Calculated properties

Crystal & Symmetry & Case & lab value & Functional & Result \\
\hline
HfIr & #11 & - & HfIr (phase not stated): formation enthalpy = -196.1 kJ/mol (crystal structure not reported) & DFT-r2SCAN & formation energy -1.0 eV/atom \\
Ti3MoGa2 & P-3m1 & (10-12) surface & - & DFT-r2SCAN & surface energy 2.4 J/m2 \\
Sr2CdTeO6 & Fm-3m & - & - & r2SCAN+rVV10 & density 6.18 g/cm³; energy above competing phases 59 meV/atom; cohesive energy 4.67 eV/atom \\
NiSi31B16P16 & #5 & - & - & DFT-r2SCAN & bulk modulus 125 GPa \\
PdAl & R-3 & (31-42) surface & - & r2SCAN+rVV10 & work function 4.8 eV \\
Ba15SrSn8O32 & Cm & (20-1) surface & - & DFT-r2SCAN & surface energy 0.6 J/m2 \\
Sc2NpO6 & #136 & - & - & DFT-r2SCAN & bulk modulus 169 GPa \\
Rb2USi4O12 & #2 & - & volume = 15.75 Å³/atom (293 K, diffraction) & r2SCAN+rVV10 & volume 15 Å³/atom \\